When ScAgSn (space group P-62m, No. 189) is calculated with DFT (PBEsol), the ΔH_f is -0.53 eV atom⁻¹.
When YScIn2N4 (space group P2/m) (+0.5% uniaxial strain along [100]) is calculated with revTPSS, the computed electronic band gap is 1.79 eV.
When EuAg5 (space group P6/mmm) (+1% biaxial strain in the (0001) plane, other dimensions held) is calculated with PET-OMat-S (machine-learned potential), the strain energy is 1.726 meV/atom and the average in-plane stress (tensile positive) is 1.228 GPa.
We ran DFT (r2SCAN) on TaWS3Te (space group P3m1, No. 156) and found that its density of states within about 0.2 eV of the Fermi energy is 0.456 states/eV per atom.
When ordered InSe0.25S0.75 (space group P1, No. 1) (+0.75% biaxial strain in the (001) plane) is calculated with r2SCAN+D3(BJ), the effective mass of electrons is 0.31 m_e.
When KYAl8 (space group C2/m, No. 12) is calculated with DFT-LDA, the lattice parameter a is 11.99 angstrom, the b is 4.290 angstrom, the c-axis lattice parameter is 8.491 angstrom, the crystallographic density D_x is 2.810 g/cm3, the mean NN distance is 2.696 angstrom and the lattice parameter β (conventional cell) is 111.5 degrees.
When ordered Mo0.5W0.5Te2 (space group C2/m, No. 12) is calculated with rVV10, the shortest Mo–neighbor distance in the first coordination shell is 2.765 angstrom and the longest center-to-vertex distance in the Mo coordination polyhedron is 2.770 angstrom.
We ran DFT (PBEsol) on Al2NP (space group P3m1, No. 156) and found that its mean atomic volume is 15.0 Å³/atom.
We ran DFT (PBEsol) on an isolated sheet of ReSeTe and found that its density of states within about 0.2 eV of the Fermi energy is 0.878 states/eV per atom.
When Te (tellurium) (space group P4/mmm, No. 123) is calculated with PBE+D3(BJ), the incompressibility is 58 GPa. Experiment gives Te (P3121) a bulk modulus of 23 GPa (298 K).
When Na2CaSnO4 (space group C2/m) (-1.6% biaxial strain in the (010) plane) is calculated with DFT (PBEsol), the strain energy is 3.923 meV/atom and the average in-plane stress (tensile positive) is -2.931 GPa.
We ran DFT (PBE) on ZnGeN2 (zinc germanium dinitride) (space group R3m, No. 160) (+2.25% shear strain between [11-20] and [1-100]) (remark: without LO-TO splitting) and found that its highest optical phonon frequency at Γ is 742 cm⁻¹. As measured, unstrained ZnGeN2 (Pna21) has a highest zone-centre phonon of 785.9 cm⁻¹ (single crystal, polarized micro-Raman).